DFT results

[r²SCANh] matlockite-type barium chlorofluoride (P4/nmm): a = 4.401 Å, unit cell dimension c = 7.235 Å [expt.: a = 4.394 Å (PbFCl type)]
[optB88-vdW] ErSi (Cmcm): a = 4.228 Å, b = 10.420 Å, unit cell dimension c = 3.803 Å [expt.: a = 4.19, b = 10.35, c = 3.78 Å (diffraction, on the paper's own axes)]
[PBE+D3] FeB-type TiSi (Pnma): a = 6.424 Å, b = 3.603 Å, unit cell dimension c = 4.945 Å [expt.: a = 6.55, b = 3.64, c = 4.99 Å (published cell of synthetic TiSi, on the paper's own axes)]
[r²SCAN0] D024 TiPd3 (P63/mmc): a = 5.473 Å, unit cell dimension c = 8.930 Å [expt.: a = 5.489, c = 8.964 Å]
[PBE0] Cs2Sb (Pnma): a = 16.490 Å, b = 6.495 Å, unit cell dimension c = 11.162 Å [expt.: a = 15.985, b = 6.319, c = 10.995 Å (diffraction, on the paper's own axes)]
[LDA] cubic dithallium dicadmium sulfate: a = 10.207 Å [expt.: a = 10.385 Å (langbeinite)]
[rev-vdW-DF2] Mo4Y2O15 (P2_1/c): a = 6.810 Å, b = 9.640 Å, unit cell dimension c = 10.575 Å, beta = 105.50 deg [expt.: a = 6.811, b = 9.583, c = 10.512 Å (monoclinic, single crystal, 293 K, single-crystal X-ray diffraction, on the paper's own axes)]
[LAK] monoclinic NiP2 (C2/c): a = 6.682 Å, b = 5.618 Å, unit cell dimension c = 5.660 Å, beta = 119.15 deg [expt.: a = 6.374, b = 5.616, c = 5.629 Å (single crystal, 100 K, single-crystal X-ray diffraction, on the paper's own axes)]
[B3LYP] ferroelectric lithium metatantalate (R3c): a = 5.174 Å, unit cell dimension c = 13.910 Å [expt.: a = 5.159, c = 13.745 Å (powder XRD)]
[SCAN] Au2LaGe2 (I4/mmm): a = 4.506 Å, unit cell dimension c = 10.123 Å [expt.: a = 4.422, c = 10.45 Å (ThCr2Si2-type tetragonal, 300 K, powder XRD)]
[vdW-DF-cx] Cs4Ge(P2Se6)2 (Pca21): a = 14.211 Å, b = 7.492 Å, unit cell dimension c = 24.486 Å [expt.: a = 14.327, b = 7.62, c = 24.63 Å (293 K, diffraction, on the paper's own axes)]
[r²SCAN+D4] MgCu2-type Pt2Tm: a = 7.566 Å [expt.: a = 7.556 Å (MgCu2 type (C15))]
[r²SCAN+D3] Sn2Na3ClF6 (R-3c): a = 5.681 Å, unit cell dimension c = 42.352 Å [expt.: a = 5.741, c = 43.503 Å (296 K, X-ray diffraction)]
[SCAN] Th2Cu3K3S7 (Cmcm): a = 4.042 Å, b = 14.131 Å, unit cell dimension c = 24.593 Å
[revPBE] K2Hg(CN)4 (Fd-3m): a = 13.304 Å [expt.: a = 12.79 Å (H1_1 (spinel type), diffraction)]
[SCAN] lanthanum calcium oxoborate (Cm): a = 8.125 Å, b = 15.995 Å, unit cell dimension c = 3.618 Å, beta = 101.36 deg [expt.: a = 8.166, b = 16.076, c = 3.631 Å (295 K, powder XRD, on the paper's own axes)]
[LAK] NiLuSi3 (Cmmm): a = 3.894 Å, b = 20.876 Å, unit cell dimension c = 3.903 Å
[PBEsol] orthorhombic lithium copper vanadate: a = 5.624 Å, b = 5.717 Å, unit cell dimension c = 8.780 Å [expt.: a = 5.645, b = 5.8, c = 8.747 Å (X-ray diffraction, on the paper's own axes)]
[PBE] Sc5Si3 (P6_3/mcm): a = 7.896 Å, unit cell dimension c = 5.829 Å [expt.: a = 7.861, c = 5.812 Å (Mn5Si3 type)]
[BEEF-vdW] Hg3Bi2S2Cl8 (C2/m): a = 13.351 Å, b = 7.624 Å, unit cell dimension c = 9.638 Å, beta = 116.13 deg [expt.: a = 12.938, b = 7.383, c = 9.261 Å (on the paper's own axes)]
[RPBE] BiVO8Se2 (P2_1/c) (remark: it relaxed far from the starting structure): a = 7.527 Å, b = 9.102 Å, unit cell dimension c = 29.457 Å, beta = 88.93 deg
[BEEF-vdW] pyrochlore ytterbium dititanate: a = 10.177 Å [expt.: a = 10.03 Å (cubic pyrochlore, 300 K, powder X-ray diffraction)]
[rev-vdW-DF2] monoclinic potassium hexafluoroyttrate: a = 6.302 Å, b = 6.589 Å, unit cell dimension c = 10.855 Å, beta = 124.18 deg [expt.: a = 6.338, b = 6.543 Å (single crystal, single-crystal X-ray diffraction, on the paper's own axes)]
[vdW-DF2] Nb2Cs3AsSe11 (Cc): a = 16.008 Å, b = 14.315 Å, unit cell dimension c = 10.603 Å, beta = 98.67 deg